formula & space group & method & theoretical widest DOS gap near the Fermi level EF [eV] & theoretical energy gap between occupied and unoccupied states [eV] & observed \\
\hline
tetragonal SrCuSeF & P4/nmm, #129 & LDA & 1.080 & 1.080 & SrCuSeF (P4/nmm): band gap 2.8 eV (film, UV-vis-NIR optical transmission) \\